Calculated properties

Q: What does r2SCAN give for BaMo2N4 in Pmn21?
A: The formation energy is -0.68 eV/atom.

Q: What does PBEsol give for Pt2ZrAl in P63/mmc?
A: The phonon-limited resistivity at 300 K is 25.0 μΩ cm.

Q: What does PBEsol give for Ca2MgCd3 in P63/mmc (wavelength: 300, thickness: 10)?
A: The least plasma energy over polarisations is 4.51 eV, the reflectance at 300 nm is 51 %, the plasmonic quality −ε1/ε2 at 300 nm is 0.63, the lightness L* is 91, the redness a* is -5 and the yellowness b* is 17.

Q: What does r2SCAN+rVV10 give for Cs2HfCl6 (cesium hafnium chloride) in Fm-3m?
A: The highest vibration at Γ, without the longitudinal shift is 330 cm⁻¹, the strongest Raman line between 120 and 400 cm⁻¹ is 168 cm⁻¹, the scattering efficiency of the strongest Raman line between 120 and 400 cm⁻¹ is 209.2 10⁻⁹ per cm and steradian, the scattering efficiency of all the Raman lines between 120 and 400 cm⁻¹, longitudinal ones aside is 308.1 10⁻⁹ per cm and steradian and the share of the strongest Raman line between 120 and 400 cm⁻¹ in the spectrum's area is 63 %.

Q: What does HSE06 give for NaTa(BO3)2 in P-31c?
A: The calculated band gap is 5.56 eV.

Q: What does r2SCAN+rVV10 give for ScOCl (scandium oxychloride) in Pmmn?
A: The formation energy is -3.33 eV/atom.
When it is measured, the formation enthalpy is -957.3 kJ/mol (298 K).

Q: What does r2SCAN give for Th2Cu in I4/mcm?
A: The spin polarisation of the current, negative for the minority spin is 0.0 %.

Q: What does r2SCAN give for LiMgIn in P3m1?
A: The share of sunlight that a flat surface absorbs is 30 %, the plasmonic quality −ε1/ε2 at 250 nm is 3.04, the reflectance at 250 nm is 80 %, the transmittance of daylight through a film 10 nm thick is 11 % and the contrast of the reflectance between polarisations at 250 nm is 13 points.

Q: What does derived from perturbation theory for the dielectric response (r2SCAN) give for GaTeCl in Cmc21?
A: The birefringence within the layers is 0.206.

Task: estimate the r2SCAN result for LiWO2(PO4) in P1.
Answer: volume 10.7 Å³/atom

Q: What does r2SCAN give for TiFeGe in F-43m?
A: The calculated band gap is 0.00 eV.

Q: What does r2SCAN+rVV10 give for LiPO3 (lithium metaphosphate) in Ama2?
A: The volume is 13.7 Å³/atom.
Experimentally, LiPO3 (P21/c) has a volume of 11.91 Å³/atom (diffraction).